Calculated properties

[HSE06+D3(BJ)] monoclinic WSeTe (Pm): lowest optical phonon at the zone centre (negative if imaginary) = 93.04 cm⁻¹
[DFT-r2SCAN] monoclinic Mg2CdSc6In3 (C2/m): mean distance from Mg to its 12 nearest neighbours = 3.166 Å, mean distance from Cd to its 12 nearest neighbours = 3.163 Å
[sX-LDA] AuAlSeS (P2) (remark: doubtful: it includes the strain energy of another functional's geometry): energy of mixing from AuAlS2 and AuAlSe2 in the P2/c structure = 6.996 meV/atom
[DFT-r2SCAN] cubic double perovskite Sr2AlNbO6, +1.6% strain applied along the [110] axis: static dielectric constant = 27; vs experiment: unstrained Sr2AlNbO6 (Fm-3m): static permittivity = 18.7 (polycrystal, 90 K, capacitance bridge)